Calculated properties

| compound | symmetry | case | method | result | measured |
|---|---|---|---|---|---|
| rhombohedral boron nitride | - | - | HSE06@PBE | calculated minimum direct band gap 6.119 eV | BN (hexagonal (h-BN), P63/mmc): smallest direct gap 6.4 eV (film, 300 K, photocurrent spectroscopy) |
| Ga2AlN3 | Cm | - | revPBE+D3(BJ) | calculated energy band gap 2.52 eV | Ga2AlN3 (alloy, P63mc): band gap 4.09 eV (film, photoluminescence peak) |
| TiAl | P-6m2 | - | EAM (force field) | atomic volume 17.6 A^3/atom | - |
| SnGe2Se3 | C2/m | (010) in-plane biaxial strain of +2.25% | LDA | E_strain 9.123 meV atom⁻¹; mean in-plane stress (negative in compression) 2.741 GPa | - |